Calculated properties

Task: estimate the DFT (PBEsol) result for the (112̄0) surface plane of Al₂AsInN₂ [P3m1] (3.5 Å slab).
Answer: valence band maximum below the vacuum level 5.6 eV

Q: What does r2SCAN meta-GGA give for magnesium replacing silver (MgAg) in AgRb₂Sb [Cmcm] (25% Mg-doped) (remark: doubtful: the moment doesn't fit the electron count, so bands are partly filled on this k-mesh)?
A: The net μ_spin per cell is 0.852 μB and the maximum local spin moment is 0.029 μB.

Task: estimate the HSE06 hybrid DFT result for the (110) surface plane of B3 aluminium phosphide (3.9 Å slab).
Answer: calculated energy band gap 3.0 eV
Experimentally, bulk AlP (zinc blende, F-43m) has a band gap of 2.43 eV (298 K).

Task: estimate the DFT (PBEsol) result for Pd₃Ti₂ [Cmcm].
Answer: cell parameter a 14.09 Å, length of lattice vector b 4.690 Å, unit-cell edge length c 4.565 Å, theoretical density 9.135 g/cc, average nearest-neighbour interatomic distance 2.615 Å and shortest interatomic distance d_min 2.594 Å
In the lab, Pd3Ti2 (Cmcm) shows a = 14.33, b = 4.64, c = 4.61 Å (diffraction, on the paper's own axes).

Task: estimate the PBE+D3(BJ) result for the (112̄0) surface plane of BrCa₂Sb [P6̄m2] (5.3 Å slab).
Answer: valence band maximum below the vacuum level 4.2 eV

Task: estimate the DFT (PBE) result for chlorine replacing sulfur (ClS) in AgIn₂KS₄ [I4̄] (6.25% Cl-doped).
Answer: cell parameter a 6.664 Å, unit-cell edge length c 10.19 Å, average nearest-neighbor distance at the 3-coordinate dopant site 2.817 Å and ΔV_atom/V_atom 0.935 %

Task: estimate the SevenNet-0 (machine-learned potential) result for In3Ga2P3As2 [Imm2].
Answer: formation energy from the elements -0.3 eV/atom

Q: What does r2SCAN meta-GGA give for silver replacing zinc (AgZn) in ordered Mg₀.₇₅Zn₀.₂₅S [Pm3̄m] (substituted fraction x = 1/4) (remark: doubtful: it includes the strain energy of another functional's geometry)?
A: The substitution energy E_sub is 1.5 eV.

Q: What does DFT-LDA give for Ba4I5Cl3 [Pm]?
A: The formation energy from the elements is -2.4 eV/atom.

Q: What does DFT (PBE) give for the (110) surface of Cs2LiCl3 [Cmcm] (12.6 Å film)?
A: The surface energy γ is 0.2 J m-2.

Q: What does HSE06@PBE give for cubic aluminium fluoride?
A: The calculated widest band gap in the vicinity of the Fermi level is 10.07 eV and the calculated HOMO-LUMO energy gap ΔE_HL is 10.07 eV.
In experiments on AlF3 (R-3c), the band gap is 11.0 eV (approximate value).

Task: estimate the HSE06@PBE result for the (112̄0) surface plane of ordered Cd₀.₅Zn₀.₅Se [P3m1] (6.2 Å slab).
Answer: calculated smallest direct gap 2.839 eV
When bulk Cd0.5Zn0.5Se (alloy, F-43m) is measured, the band gap is 2.1 eV (experimental value quoted from Adachi's 2009 compilation).

Q: What does DFT (PBEsol) give for the (100) surface plane of CoSb₂O₆ (cobalt antimonate) [P4₂/mnm] (4.7 Å slab)?
A: The E_vac − E_F is 6.3 eV.

Q: What does DFT-LDA give for a sheet of 2H-TaS2 [P63/mmc] (5 layers)?
A: The E_vac − E_F is 6.2 eV.
Experiment gives TaS2 (P63/mmc) a work function of 5.6 eV.

Q: What does DFT (PBE) give for AlGa₅N₃P₃ [P3m1]?
A: The cell parameter a is 3.540 Å and the unit-cell edge length c is 17.51 Å.

Task: estimate the HSE06 hybrid DFT result for gallium replacing zinc (GaZn) in wurtzite zinc telluride [P6₃mc] (substituted fraction x = 1/18).
Answer: calculated widest band gap in the vicinity of the Fermi level 1.242 eV, calculated HOMO-LUMO energy gap ΔE_HL 0.000 eV, net μ_spin per cell 1 μB and maximum local spin moment 0.236 μB
In experiments on ZnTe (P63mc), the band gap is 2.3 eV (nanostructure, micro-photoluminescence of single nanowires at room temperature).

Task: estimate the DFT (PBEsol) result for a neutral P interstitial in Ga4AlP5 [Cm] (30-atom cell).
Answer: calculated widest band gap in the vicinity of the Fermi level 0.673 eV and calculated HOMO-LUMO energy gap ΔE_HL 0.000 eV

Q: What does DFT (PBE) give for the (112̄0) surface plane of As₂Ga₅P₂Sb [R3m] (8.1 Å slab)?
A: The average nearest-neighbour interatomic distance is 2.429 Å, the distance between the top and bottom atomic planes of the slab is 7.367 Å and the shortest interatomic distance d_min is 2.350 Å.

Q: What does GLLB-SC give for the (010) surface of SnS [Pnma] (6.0 Å film)?
A: The calculated energy band gap is 1.3 eV.
Experiment gives bulk SnS (orthorhombic layered, Pnma) a band gap of 1.15 eV (80 K, optical absorption).

Task: estimate the DFT (PBE) result for ilmenite-type sodium niobium oxide [R3̄].
Answer: polycrystalline shear modulus in the Voigt-Reuss-Hill approximation 38.27 GPa, Young's modulus E in the Hill approximation 98.59 GPa, C11 192.3 GPa, C12 91.63 GPa, C13 27.28 GPa and C33 94.07 GPa

Q: What does HSE06 hybrid DFT give for the (001) surface plane of GeO₄Ti [P2₁/c] (4.9 Å slab)?
A: The valence band maximum below the vacuum level is 8.3 eV.

Task: estimate the rVV10 result for Sn substituting for Sb (site 1 of 2) in Ge3Sb2Se6 [Cm] (1 in 6).
Answer: substitution energy E_sub -0.8 eV

Task: estimate the DFT (PBE) result for Cs4Sb3As3 [Cm].
Answer: CBM effective mass 0.67 m_e

Task: estimate the DFT (PBEsol) result for arsenic replacing selenium (AsSe) in hexagonal cadmium selenide (substituted fraction x = 1/18).
Answer: cell parameter a 4.301 Å, unit-cell edge length c 7.042 Å, average nearest-neighbor distance at the 4-coordinate dopant site 2.574 Å and ΔV_atom/V_atom -0.154 %